| Compound | Symmetry | System | Theory | Remark | Result | experiment |
|---|---|---|---|---|---|---|
| ordered Ga$_{0.75}$Al$_{0.25}$As$_{0.25}$Sb$_{0.75}$ | P3m1 | -2% axial strain in the [11-20] direction | r²SCAN | - | electronic DOS in a window of about ±0.2 eV centered on the Fermi energy 0.023 states/eV per atom; strain energy 3.223 meV/atom; uniaxial tensile stress (negative in compression) -1.922 GPa | - |
| Zr$_{2}$AlN | R3m | - | vdW-DF2 | - | formation energy per atom -1.15 eV atom⁻¹ | - |
| Ca$_{2}$Al$_{2}$In | Immm | using the Ca$_{2}$Zn$_{2}$In cell parameters | rVV10 | - | electronic DOS in a window of about ±0.2 eV centered on the Fermi energy 0.655 states/eV per atom | - |
| Cu$_{2}$ZnSnSe$_{3}$Te | Cm | (001) plane strained biaxially by +2.4%, remaining dimensions unchanged | LDA | - | electronic DOS in a window of about ±0.2 eV centered on the Fermi energy 0.134 states/eV per atom | - |
| ScHfZr$_{2}$ | P4/mmm | - | PET-OMat-S (machine-learned potential) | without LO-TO splitting | ω$_{max}$(Γ) 168 cm^-1 | - |
| Zr$_{3}$S$_{2}$Se$_{3}$Te | P3m1 | - | HSE06 | doubtful: it includes the strain energy of another functional's geometry | formation energy per atom -1.51 eV atom⁻¹ | - |
| SrMgO$_{4}$ | C2 | - | MACE-MPA-0 (machine-learned potential) | - | cell volume per atom 12.7 Å³/atom | - |
| Mg$_{2}$ScPd$_{3}$ | P4/mmm | - | SG4 | - | electronic DOS in a window of about ±0.2 eV centered on the Fermi energy 0.474 states/eV per atom | - |
| YZr2NbO8 | I-4 | on the lattice of LaZr2NbO8 | mBEEF | - | computed band gap E$_{g}$ 3.81 eV | - |
| ordered Ga$_{0.5}$Al$_{0.5}$P | P3m1 | - | PBEsol | - | θ$_{D}$^el 465.6 K | - |
| CrCuTe$_{4}$ | P2/m | biaxial ε$_{∥}$ = -1.5%, (100) plane | r²SCAN | - | unit-cell edge length a 5.695 Å; b 3.909 Å; unit-cell parameter c 7.131 Å; ρ$_{calc}$ 6.550 g/cm3; average nearest-neighbor distance 2.640 Å; minimum first-shell distance around Cu 2.550 Å | - |
| Bi$_{2}$O$_{2}$Se | I4/mmm | - | N12 | - | computed minimum vertical band gap 1.382 eV | - |
| Cu$_{2}$ZnSiSTe$_{3}$ | Cm | - | PET-MAD-S 1.6 (machine-learned potential) | - | K$_{0}$ 60 GPa | - |
| HfAu$_{4}$Ga | Cmmm | - | PBEsol | - | K$_{0}$ 158 GPa | - |
| Cs$_{2}$SrMg$_{2}$S$_{4}$ | C2/m | - | DD-PBE0 | - | computed minimum vertical band gap 4.633 eV | - |
| AgMn2GaSe4 | I-42m | - | PBEsol | not the ground state | total magnetic moment per atom 1.25 Bohr magnetons per atom | - |
| NaBO$_{2}$ | Cmc2$_{1}$ | +1.5% axial strain in the [010] direction | r²SCAN | without LO-TO splitting | ω$_{max}$(Γ) 1464 cm^-1 | - |
| LiAlSiSe$_{4}$ | I-4 | - | r²SCAN | doubtful | orientationally averaged effective hole mass (harmonic average) 1.286 m0 | - |
| Ta$_{3}$InB | Pm-3m | - | optB88-vdW | - | electronic DOS in a window of about ±0.2 eV centered on the Fermi energy 1.048 states/eV per atom | - |
| TiV$_{2}$Mn$_{3}$ | P4/mmm | - | PBEsol+DMFT | - | maximum PM-phase persistent d-shell moment 0.339 μB; largest instantaneous d-shell magnetic moment 2.039 μB; quasiparticle mass enhancement 1.422 | - |
| Al$_{2}$BP$_{3}$ | I-4m2 | strained +4.5% in shear between [001] and [110] | PBEsol | - | computed band gap E$_{g}$ 0.62 eV | - |
| ordered BeSn$_{0.5}$Si$_{0.5}$P$_{2}$ | I-4 | - | r²SCAN | - | cell volume per atom 18.2 Å³/atom | - |
| PdNiF$_{6}$ | R-3 | strained +1.5% in shear between [0001] and [11-20] | PBEsol | - | maximum local spin moment 1.546 μB; strain energy 0.483 meV/atom; σ$_{shear}$ 0.882 GPa | - |
| ordered Ga$_{0.5}$Al$_{0.5}$BSb$_{2}$ | Pmm2 | - | SevenNet-l3i5 (machine-learned potential) | - | longitudinal acoustic velocity (polycrystalline average) 4.035 km s⁻¹; polycrystalline transverse sound velocity 2.057 km s⁻¹; θ$_{D}$^el 238.8 K | - |
| AlSiS | R-3m | - | HSE06+D3(BJ) | - | computed minimum vertical band gap 2.262 eV | - |
| MoSi$_{2}$ | P4/mmm | - | HSE06 | without LO-TO splitting | ω$_{max}$(Γ) 481 cm^-1 | MoSi2 (I4/mmm): highest zone-centre phonon 440 cm⁻¹ (Raman scattering) |
| Nb$_{2}$Pt | I4/mcm | - | AM05 | without LO-TO splitting | ω$_{max}$(Γ) 269 cm^-1 | - |
| Al$_{2}$STe$_{2}$ | Imm2 | - | r2SCAN+SOC | - | computed band gap E$_{g}$ 2.68 eV | - |
| Pd$_{3}$AuZn$_{4}$ | P4/mmm | - | WC | - | electronic DOS in a window of about ±0.2 eV centered on the Fermi energy 0.255 states/eV per atom | - |
| Ta$_{3}$Li$_{2}$ | I4/mmm | - | r2SCAN+D3(BJ) | - | electronic DOS in a window of about ±0.4 eV centered on the Fermi energy 0.664 states/eV per atom | - |
| TaN | I4$_{1}$md | biaxial ε$_{∥}$ = +0.8%, (001) plane | SevenNet-l3i5 (machine-learned potential) | - | strain energy 3.152 meV/atom; average in-plane stress (tensile positive) 5.728 GPa | - |
| D019 Ti$_{3}$In | P6$_{3}$/mmc | - | AM05 | - | formation energy per atom -0.18 eV atom⁻¹ | - |